Calculated properties

formula & space group & system & theory & remark & result & observed \\
\hline
Al$_{6}$GaInN$_{8}$ & Pm, no. 6 & -2.4% axial strain in the [010] direction & LDA & - & theoretical VBM–CBM gap 2.44 eV & - \\
silicon dioxide & Imma, no. 74 & +1.6% biaxial strain in (100), no Poisson relaxation & non-SCC DFTB (tight binding) & without LO-TO splitting & highest optical phonon frequency at Γ 1195 cm-1 & unstrained SiO2 (rutile (stishovite), P42/mnm): highest zone-centre phonon = 967 cm⁻¹ (Raman scattering) \\